Compound, Symmetry, expt., Theory, Remark, Magnetic moment per atom [μ_B/atom]
FeSi-type MnSi, -, "saturation moment per atom 0.2 μB (cubic B20, single crystal, SQUID magnetometry)", optB88-vdW, -, 0.48
PtMn, P4/mmm, -, r2SCAN+D3, in its own antiferromagnetic order, 0.00
Ag2Gd, I4/mmm, -, vdW-DF3-opt2, in its own antiferromagnetic order, 0.00
GaGd4SbS9, Aea2, -, PBE0, in its own antiferromagnetic order, 0.00
perovskite OsNaO3, -, -, r2SCAN+D3, in its own antiferromagnetic order, 0.00
L12 Rh3Ta, -, -, r2SCAN-L, -, 0.00
Fe2Se3O9, P6_3/m, -, PBE0, in its own antiferromagnetic order, 0.00
body-centered cubic Ta, -, -, r2SCAN+D3, -, 0.00
D03 GaFe3, -, -, optB86b-vdW, -, 1.50
β-FeSe, P4/nmm, -, r²SCAN, in its own antiferromagnetic order, 0.00
hexagonal FeGe, -, FeGe (P213): net moment 0.5 μB/atom (on a bulk sample), r2SCAN0, -, 1.40
C15 Fe2Y, -, saturation moment per atom 0.967 μB (0 K), HSE06, -, 1.34
Cr2MgO4, Cmcm, -, vdW-DF2, in its own antiferromagnetic order, 0.00
CsCl-type GaRu, -, -, AM05, -, 0.00
UB4, P4/mbm, -, rVV10, in its own antiferromagnetic order, 0.00
GaZr2, I4/mcm, -, PBE, -, 0.00
MoVO5, P4/n, -, revTPSS, -, 0.14
Heusler SnTiPd2, -, -, BEEF-vdW, -, 0.00
rhombohedral FeBiO3, -, "FeBiO3 (perovskite): saturation moment per atom 0.01 μB (in a saturating field, 5 K, weak ferromagnetism of canted antiferromagnet, epitaxial film, SQUID magnetometry)", AM05, in its own antiferromagnetic order, 0.00
Ni2VGa, Fm-3m, -, revPBE+D3, -, 0.00
Os2RbO6 beta-pyrochlore, -, -, PBE+D3, -, 0.00
Cr2ZnSe4, Fd-3m, "saturation moment per atom 0.8571 μB (spinel, 2 K, magnetisation)", revTPSS, -, 0.86
Cr2K3P3S12, P2_1/c, -, vdW-DF2, in its own antiferromagnetic order, 0.00
NbSe3, P2_1/m, -, PBEsol, -, 0.00